r2SCAN+D3(BJ)-ATM predicts that post-perovskite MgGeO3 in Cmcm (+2.25% uniaxial strain along [010]) (remark: without LO-TO splitting) has an ω_max(Γ) of 759 1/cm. Measurements on unstrained MgGeO3 (R-3) find a highest zone-centre phonon of 719 cm⁻¹ (powder, 293 K, Raman spectroscopy). DFT (PBEsol) predicts that calcium magnesium arsenide (CaMg2As2) in P-3m1, No. 164 has an E_form of -0.94 eV/atom. HSE06+D3 predicts that alpha-tungsten hexachloride (under 8 GPa pressure) has a volumetric strain of -29.13 %. DFT (PBEsol) gives Ti4V2CN5 in P3m1, No. 156 an E_form of -1.42 eV/atom.